Computed values

Cu4Pd4La3 (#71) by GGA-PBEsol -> mean atomic volume 18.8 Å3/atom
Bi2Te3 (#43) by HSE -> calculated direct gap Eg,dir 0.770 eV; vs measured: Bi2Te3 (R-3m): smallest direct gap 0.18 eV
Al2TiLa3O9 (#164), +1.5% (11-20) biaxial strain by GGA-PBEsol -> N(E) within ~0.4 eV of EF 0.324 states/eV per atom, electron spin polarization in an energy window around EF 45.96 %, highest spin magnetic moment among all atomic sites 0.578 μB, energy relative to the unstrained structure 4.465 meV/atom, mean biaxial stress (tension positive) 4.576 GPa
NaAs4N3O6 (#191) by SOGGA -> hole effective mass (harmonic mean over directions) 1.740 m_0, median of the optical transition energies 6.865 eV
PtNiNb (#28) by TPSS -> magnetic moment per atom 0.18 μB/atom
HfCrNaTe4 (#8), nonmagnetic calculation by r²SCAN -> mean atomic volume 28.4 Å3/atom
ordered AgBr0.5I0.5 (#123) by GGA-PBEsol -> Voigt–Reuss–Hill shear modulus 12.57 GPa, polycrystalline Young's modulus (Hill) 34.79 GPa, elastic tensor component C11 64.66 GPa, elastic tensor component C12 46.03 GPa, elastic tensor component C13 35.64 GPa
TeBr (#2) by LDA -> electron effective mass 0.28 m_0
Xe (#194), 4.5 GPa by HSE06+D3 (remark: without LO-TO splitting) -> highest phonon wavenumber at q = 0 (without LO–TO splitting) 94 cm-1
VTiN2 (#166), +1.2% [11-20] uniaxial strain by PBEsol+DMFT -> calculated band gap 0.00 eV
Li2GeTe3 (#44) by PET-OMat-S (machine-learned potential) -> lowest optical phonon frequency at Γ (imaginary shown as negative) 32.65 cm-1
BiSbSe2Te (#166) by rev-vdW-DF2 -> mean atomic volume 29.9 Å3/atom
Pd2Ni4Fe6Mn3 (#2) by r²SCAN -> magnetic moment per atom 2.09 μB/atom
wurtzite ZnSe (P63mc), -2.25% uniaxial strain along [1-100] by MGGAC -> electron effective mass 0.17 m_0; vs measured: unstrained ZnSe (F-43m): electron mass 0.1451 m_e (polaron mass, cyclotron resonance)
CuPt12Fe3 (#123) by HSE (remark: not the ground state) -> calculated band gap 0.00 eV
Al3Pd2Hf3 (#189) by r²SCAN -> cell parameter a 7.128 Å, unit cell dimension c 3.318 Å, ρ_calc 9.432 g/cm^3, mean nearest-neighbour (NN) spacing 2.762 Å, shortest bond length from Hf to its first coordination sphere 2.730 Å, longest Hf bond length in the first coordination shell 3.318 Å
Au3Zr (#59) by vdW-DF2 -> N(E) within ~0.2 eV of EF 0.635 states/eV per atom
ordered SnSe0.75Te0.25, two-dimensional crystal, under an in-plane biaxial strain of +1.5% by GLLB-SC -> hole effective mass (harmonic mean over directions) 0.275 m_0
La8As4Sb3P (#139), uniaxially strained by +4.5% along [001], zero transverse strain by PET-OMat-S+D3(BJ) (machine-learned potential) -> energy relative to the unstrained structure 24.94 meV/atom, uniaxial stress σ (positive in tension) 5.368 GPa
PCl2 (#2) by PET-OMAD-S+D3(BJ) (machine-learned potential) -> lowest optical phonon frequency at Γ (imaginary shown as negative) 68.78 cm-1
grattarolaite (Fe3PO7) by r²SCAN (remark: not the ground state) -> highest spin magnetic moment among all atomic sites 4.167 μB; vs measured: ordered moment 4.14 μB (for Fe, at 4.5 K, by neutron diffraction, on a powder)
Ag2Rh4HfSi (#123) by GGA-PBEsol -> lowest optical phonon frequency at Γ (imaginary shown as negative) 83.39 cm-1
Ta2W6Cr3 (#12) by HISS -> N(E) within ~0.4 eV of EF 0.354 states/eV per atom
MgHf4N2Se (#187) by MS0 -> calculated band gap 0.00 eV